| Compound | Space group | Case | Theory | Result | expt. |
|---|---|---|---|---|---|
| GaBNP | P-6m2 | (0001) biaxial strain, ε = +1.2% | HSE06@PBE | theoretical Eg 0.65 eV | - |
| ZrS2 | - | two-dimensional structure | DFT (LDA) | ionisation energy 6.49 eV | - |
| Hf2ZrTiO8 | Pmm2 | (001) biaxial strain, ε = -1% | DFT-PBE | conduction-band effective mass 1.41 m_0 | - |
| Mg4Hg3O7 | R-3m | - | SevenNet-l3i5 (machine-learned potential) | formation energy -1.53 eV atom⁻¹ | - |
| Pd2Ni5 | C2/m | NM calculation | DFT-PBEsol | average DOS within approximately ±0.2 eV of the Fermi level 2.888 states/eV per atom; energy with respect to the ferromagnetically initialized state 62.93 meV per Ni atom | - |
| TaNb3O8 | Cmmm | - | MACE-MPA-0 (machine-learned potential) | formation energy -2.65 eV atom⁻¹ | - |
| Fe2Co3Ni3 | P4mm | under uniaxial strain of -0.5% in the [001] direction | MACE-MPA-0 (machine-learned potential) | strain energy 0.116 meV/atom; uniaxial stress (tension positive) -0.648 GPa | - |
| RuNiSi4 | R-3m | - | DFT (LDA) | average DOS within approximately ±0.2 eV of the Fermi level 0.343 states/eV per atom | - |
| MnFeSi | P63/mmc | on the lattice of MnFeGe | DFT-PBEsol | theoretical Eg 0.00 eV | - |
| MoAl5 | P6322 | under uniaxial strain of +1% in the [0001] direction | DFT-r2SCAN | average DOS within approximately ±0.4 eV of the Fermi level 0.185 states/eV per atom; strain energy 1.321 meV/atom; uniaxial stress (tension positive) 2.707 GPa | - |
| CrB4 | Immm | (010) biaxial strain, ε = +2% | DFT-PBEsol | V/N 7.5 Å³/atom | unstrained CrB4 (Immm): volume = 7.48 Å³/atom (293 K, diffraction) |
| WPtPd | Imm2 | (001) biaxial strain, ε = -3.6% | optB88-vdW | average DOS within approximately ±0.2 eV of the Fermi level 0.532 states/eV per atom; average Fermi velocity 5.247 10⁵ m/s | - |
| Y2MnFeO6 | Fm-3m | - | DFT-r2SCAN | magnetic moment per atom 0.70 μB per atom | - |
| Ta2Nb3C2N3 | Amm2 | (001) biaxial strain, ε = +2.4% | DFT-PBEsol | average DOS within approximately ±0.2 eV of the Fermi level 0.508 states/eV per atom; strain energy 26.71 meV/atom; average in-plane stress (σxx + σyy)/2 (tensile > 0) 15.91 GPa | - |
| hexagonal TaB2 | - | same cell size and shape as MoB2 | DFT-PBEsol | average DOS within approximately ±0.2 eV of the Fermi level 0.311 states/eV per atom; average Fermi velocity 9.349 10⁵ m/s; Hill-averaged shear modulus GH 245.9 GPa; aggregate Young's modulus Y (VRH) 607.8 GPa; second-order elastic constant C11 747.0 GPa; second-order elastic constant C12 181.5 GPa | unstrained TaB2 (P6/mmm): shear modulus = 228 GPa (powder), Young's modulus = 550 GPa |
| HfZr2TiO8 | C222 | -1% biaxial strain in the (001) plane | GW (G₀W₀@PBE) | theoretical direct band gap 4.766 eV | - |
| L10-ordered MnGa | - | (001) biaxial strain, ε = +1.5% | DFT-PBE | average DOS within approximately ±0.2 eV of the Fermi level 0.488 states/eV per atom; average Fermi velocity 4.990 10⁵ m/s; electron spin polarization in an energy window around EF -29.97 %; largest atomic spin magnetic moment 2.537 μ_B; strain energy 3.959 meV/atom; average in-plane stress (σxx + σyy)/2 (tensile > 0) 3.139 GPa | - |
| ZrWAlC | P-3m1 | ordering with P3m1 symmetry, 17% of pairs unlike | SevenNet-l3i5 (machine-learned potential) | bulk modulus K 105 GPa | - |
| HfGeO4 | Pmmn | - | DFT-PBE | formation energy -2.29 eV atom⁻¹ | - |
| Bi3Ge | Cm | same cell size and shape as Bi3Sb | DFT-PBE | average DOS within approximately ±0.2 eV of the Fermi level 0.558 states/eV per atom | - |
| Ta2NbCN2 | Pm | - | MACE-MPA-0 (machine-learned potential) | lowest optical phonon frequency at Γ (imaginary shown as negative) 81.53 cm^-1 | - |
| ZnGeS2 | P4mm | - | optB88-vdW | theoretical Eg 0.00 eV | - |
| H2NiSO5 | C2/c | +2% uniaxial strain along [001] | DFT-PBE | magnetic moment per atom 0.22 μB per atom | - |
| BaCaHf2O6 | P4/mmm | at 6 GPa | HSE06@PBE | theoretical Eg 5.46 eV | - |